DFT results

RhRu11 (Amm2), under biaxial strain of -2.4% in the (010) plane | GFN1-xTB (tight binding) | V/N 13.6 Å^3/atom
As2Nb3P4Ta3 (Cm), under biaxial strain of -3% in the (001) plane | PET-OMAD-S (machine-learned potential) | V/N 15.5 Å^3/atom
ε-Fe, under biaxial strain of +1.5% in the (0001) plane | r2SCAN+rVV10 | V/N 10.0 Å^3/atom [expt.: unstrained Fe (Im-3m): volume = 11.84 Å³/atom (diffraction)]
HgMgS3Zn (P3m1) | DFT (PBEsol) | V/N 22.3 Å^3/atom